First-principles data

Formula & Symmetry & Case & experiment & Theory & Result \\
\hline
HfMo$_2$O$_6$ & P4$_2$/mnm & - & - & r2SCAN meta-GGA & computed band gap 0.00 eV \\
Nb4CrSi3 & I4/mcm & gap: HSE06, wavelength: 365, period: 100, width: 30, height: 150 & - & Meep, on PBEsol & wire-grid extinction ratio at 365 nm 35.6 dB; wire-grid transmittance at 365 nm 65 % \\
CaAl2SiN4 & I-42m & (102) surface & - & r2SCAN meta-GGA & ionization potential 4.39 eV \\
Ag$_2$HgSiSeS$_3$ & Cm & - & - & HSE06 hybrid DFT & computed least direct gap 1.54 eV; computed band gap with spin-orbit coupling 1.34 eV; density 5.50 g/cm³; energy above competing phases 26 meV/atom \\
MgRuF$_6$ & R$\bar{3}$ & double counting: following, bands: r2scan, kelvin: 1000, wavelength: 633 & - & r2SCAN+DMFT at 1000 K with no U on the anions, paramagnetic, at long wavelengths & long-wave refractive index by DMFT 1.65 \\
Ca6SnO8 & Fm-3m & - & - & r2SCAN meta-GGA & lattice thermal conductivity in its best direction at 300 K by the Boltzmann equation in r2SCAN 8.66 W/(m K) \\
La$_3$InO$_6$ & Cmc2$_1$ & - & - & AMSET without the carriers' screening of phonons (r2SCAN's bands fitted to HSE06's, with spin-orbit coupling) & mobility of electrons at 900 K by AMSET 5 cm²/(V s); peak power factor with electrons at 900 K by AMSET 1.8 μW/(cm K²); Seebeck coefficient with 10¹⁹ electrons per cm³ at 900 K by AMSET -340 μV/K; peak figure of merit with electrons at 900 K for an assumed lattice 0.14; mobility of electrons at 900 K by AMSET along the second-best axis 5 cm²/(V s); rate at which polar phonons scatter electrons in the pure crystal at 900 K 579.1 per ps \\
Ca$_2$Cu$_3$Ga$_6$ & P$\bar{6}$2m & - & - & r2SCAN meta-GGA & ratio of the second-greatest to the greatest of the three principal plasma energies 0.63; share of sunlight that a flat surface absorbs 34 %; transmittance of daylight through a film 10 nm thick 24 %; plasmonic quality −ε1/ε2 at 633 nm 0.44; reflectance at 633 nm 64 %; contrast of the reflectance between polarisations at 633 nm 1 points \\
Ho$_2$SiI$_2$ & R$\bar{3}$m & - & - & HSE06 hybrid DFT & volume 34.8 Å³/atom \\
sudburyite (PdSb) & P6$_3$/mmc & - & - & r2SCAN meta-GGA & root-mean-square Fermi velocity 9.57 10⁵ m/s; plasma frequency along a 6.88 eV; plasma frequency along b 6.88 eV; plasma frequency along c 6.98 eV \\
Hf4ZnC2N & R-3m & - & - & r2SCAN meta-GGA & magnetic moment 0.00 μB/atom \\
TaMo3 & Fm-3m & - & - & r2SCAN meta-GGA & bulk modulus 258 GPa \\
BaHf(BO$_3$)$_2$ & R$\bar{3}$c & - & BaHf(BO3)2 (R3c): volume 13.00 Å³/atom (295 K, diffraction) & PBE0 & volume 13.1 Å³/atom \\
LiAg6Cd & P4/mmm & - & - & r2SCAN meta-GGA & magnetic moment 0.00 μB/atom \\
Cd2OSe & I-42d & - & - & HSE06 hybrid DFT & computed band gap 0.84 eV \\
Ti$_4$MnPd$_3$ & P4/mmm & - & - & r2SCAN meta-GGA & formation energy -0.46 eV/atom \\